1. HfSHBr in R3m: HSE06+D3 volume 17.7 Å³ per atom
2. CaSn3O4 in P-62c: GGA-PBEsol volume 16.7 Å³ per atom
3. B20 NiSi in P213, -1% biaxial strain in the (001) plane: r²SCAN volume 11.1 Å³ per atom [experiment: unstrained NiSi (Pnma): volume = 12.15 Å³/atom (diffraction)]
4. Sn7Ge in I-42m: GFN1-xTB (tight binding) (remark: doubtful) volume 21.4 Å³ per atom
5. Mg5Se4Te in R3m: vdW-DF-cx volume 27.8 Å³ per atom
6. Ba2P in Pnnm: r²SCAN volume 46.4 Å³ per atom
7. Mg6ZnO7 in I4/mmm, +2.4% biaxial strain in the (110) plane: r²SCAN volume 9.6 Å³ per atom
8. TaZrCN in Pmm2: r²SCAN volume 11.6 Å³ per atom
9. TaMoSi2 in Pmm2: PET-MAD-S 1.6 (machine-learned potential) (remark: doubtful: it relaxed to a cell whose proportions differ from the given one's by over 8%) volume 15.1 Å³ per atom
10. L12 ZrIr3 in Pm-3m: PET-OMAD-S (machine-learned potential) volume 15.2 Å³ per atom [experiment: volume = 15.33 Å³/atom (diffraction)]
11. NaZr2BiTe2 in R-3m, at 1.5 GPa: PET-OMAD-S (machine-learned potential) (remark: doubtful: it relaxed to a cell whose proportions differ from the given one's by over 8%) volume 26.2 Å³ per atom
12. Y5LiS8 in I-4: GGA-PBEsol volume 19.5 Å³ per atom
13. Sn4CdS3Se2 in I4mm: SevenNet-0 (machine-learned potential) volume 25.8 Å³ per atom
14. Hg2Zn2Se3Te in Cm: HSEsol volume 26.6 Å³ per atom
15. In2Al3As3P2 in R3m, at 1.5 GPa: GFN1-xTB (tight binding) volume 22.7 Å³ per atom
16. Nb2CrMn in Fm-3m, +2% uniaxial strain along [001]: LDA volume 13.9 Å³ per atom